DFT results

Formula; Symmetry; Case; Theory; Result; expt.
VCo3Pd2; #12; (131) surface; GGA-PBEsol; surface energy per unit area 2.00 J m⁻²; -
Cr2SiOSe4; #51; -; r²SCAN+rVV10; volume per atom 22.0 A^3/atom; -
SrMgPF; #12; -; r2SCAN meta-GGA; formation energy from the elements -2.25 eV atom⁻¹; -
Na3LaOs2Si2O12; #201; -; HSE06 hybrid DFT; calculated Eg 2.14 eV; -
Sc5Ge2; #26; -; r2SCAN meta-GGA; total magnetic moment per atom 0.00 Bohr magnetons per atom; -
Ti6O; P-31m; -; r2SCAN meta-GGA; volume per atom 15.2 A^3/atom; volume 15.43 Å³/atom (diffraction)
Ce2Fe6Be11; #166; -; r2SCAN meta-GGA; "shear modulus μ 72 GPa; E 176 GPa"; -
MgSi2Se5; #12; -; r²SCAN+rVV10; volume per atom 25.9 A^3/atom; -
LaTa5N4; #12; -; r2SCAN meta-GGA; formation energy from the elements -1.16 eV atom⁻¹; -
YNiTiS5; C2/m; -; r²SCAN+rVV10; total magnetic moment per atom 0.01 Bohr magnetons per atom; -
Cu3Co6Se8; #166; -; r2SCAN meta-GGA; "ρ 5.98 g/cm3; E_coh per atom 3.76 eV atom⁻¹; DOS(EF) 0.267 per eV per atom"; -
Zn2WO5; C2/c; -; r2SCAN meta-GGA; total magnetic moment per atom 0.00 Bohr magnetons per atom; -